Computed values

Within r²SCAN, monoclinic Pb9Cd3Se4S2Te6 (space group C2/m) is found to have an average volume per atom of 29.9 Å³ per atom. Within PBEsol, Pb2ZrTiO6 (space group Amm2) is found to have a cell length a of 4.015 Å, a unit-cell edge length b of 7.998 Å, a c of 8.389 Å, a crystal density of 8.006 g/cm³, an average nearest-neighbor distance of 2.034 Å and a smallest interatomic separation of 1.767 Å. Al3PAs2 (space group Imm2) was studied in PBEsol, where its average volume per atom equals 22.1 Å³ per atom. Within r2SCANh, monoclinic Al2Ga4P3As3 (space group Cm) (remark: doubtful: it includes the strain energy of another functional's geometry) is found to have a formation energy referenced to the P3m1 phases of Ga2PAs and Al2PAs of 2.697 meV/atom. The (11-20) surface of WC-type MoN (space group P-6m2) (5.7 Å film) was studied in PET-OMAD-S (machine-learned potential), where its surface formation energy equals 2.01 J/m². The neutral O self-interstitial (O(i)) in monoclinic copper scandium aluminum oxide (Cu2ScAlO4) (space group P2/m) (32-atom cell, from the pure elements) was studied in MACE-MPA-0 (machine-learned potential), where its defect formation energy equals -0.16 eV. Substitutional Sb on the Pd site (Sb(Pd)) in tetragonal potassium tetrabromopalladate(II) (space group P4/mmm) (12.5% Sb) was studied in PBE, where its cell length a equals 7.604 Å, its c equals 4.377 Å, its average bond length at the dopant site (4 nearest neighbors) equals 2.759 Å and its change in cell volume per atom equals 0.440 %. A neutral In monovacancy (V(In)) (site 2 of 2) in ε-indium monoselenide (space group P-6m2) (32-atom cell) was studied in LDA (remark: doubtful), where its net spin magnetisation per cell equals 0.312 μB and its maximum atom-resolved spin moment equals 0.031 μB. Within PET-OMat-S (machine-learned potential), orthorhombic Pb2Si2Ge3C (space group Fmm2) is found to have an average volume per atom of 23.5 Å³ per atom. orthorhombic Co2Ni2Si7Ge (space group Fmm2) was studied in r²SCAN, where its electronic density of states near the Fermi level (within about 0.4 eV) equals 0.190 states/eV per atom. Within MACE-MPA-0 (machine-learned potential), tetragonal CoAgCu intermetallic (space group I4mm) is found to have a frequency of the lowest Γ-point optical mode (negative values denote imaginary frequencies) of 104.7 cm-1. Within LDA, Ta substituting for Zr in monoclinic ZrO2 (space group P21/c) (25% Ta) is found to have a computed largest gap near EF of 3.199 eV and a computed electronic gap between occupied and empty levels of 0.000 eV. Experiment gives undoped ZrO2 (P21/c) a band gap of 5.5 eV. rhombohedral PbSnSSe (space group R3m) was studied in PBEsol, where its average volume per atom equals 26.0 Å³ per atom. monoclinic AlInGa2Zn2O8 (space group C2/m) was studied in PBEsol, where its static k value equals 11.1. P substituting for As in SrAgNiAs2 (space group I-4m2) (under +2% of biaxial strain in the (001) plane, 25% P) was studied in PBEsol, where its cell length a equals 4.340 Å, its c equals 10.11 Å, its average bond length at the dopant site (5 nearest neighbors) equals 2.378 Å and its change in cell volume per atom equals -2.230 %. hexagonal indium aluminum oxide (InAlO3) (space group P63/mmc) was studied in PET-MAD-S 1.6+D3(BJ) (machine-learned potential), where its average volume per atom equals 10.8 Å³ per atom. Within LDA, an isolated sheet of orthorhombic chromium(II) iodide (4 layers) (remark: doubtful) is found to have a maximum atom-resolved spin moment of 3.922 μB. A (0001)-oriented film of Au2Ag intermetallic (about 14 Å thick ({111} on the underlying cubic axes), with Ni for the outermost Au) was studied in PBEsol, where its average nearest-neighbor distance equals 2.698 Å, its thickness excluding van der Waals radii equals 11.15 Å and its first-neighbor distance from a substitutional site to the film's host atoms equals 2.616 Å. Within PBEsol, a neutral Zn monovacancy (V(Zn)) in rhombohedral ordered Mg0.5Zn0.5O (space group R-3m) (28-atom cell, from the pure elements) is found to have a defect formation energy of 4.90 eV. hexagonal Al3B3N3SbP2 (space group P-62m) was studied in PBE+D3(BJ), where its ΔHf equals -0.22 eV/atom. Within PBE+D3(BJ), an isolated sheet of tetragonal copper tin oxide (CuSnO2) (space group P4mm) (3 layers) (remark: doubtful) is found to have an electronic density of states near the Fermi level (within about 0.2 eV) of 0.381 states/eV per atom. Within PBE, the (010) facet of orthorhombic CoAgSn2 intermetallic (space group Pmn21) (6.9 Å film) is found to have a computed band-gap energy of 0.00 eV. Within r²SCAN, rhombohedral ScSbSe2Te (space group R3m) is found to have a hole conductivity effective mass (directional harmonic mean) of 0.492 mₑ. Within vdW-DF-cx, the (100) facet of tetragonal barium nickel sulfide (BaNiS2) (space group P4/nmm) (10.8 Å film) is found to have a computed band-gap energy of 0.00 eV.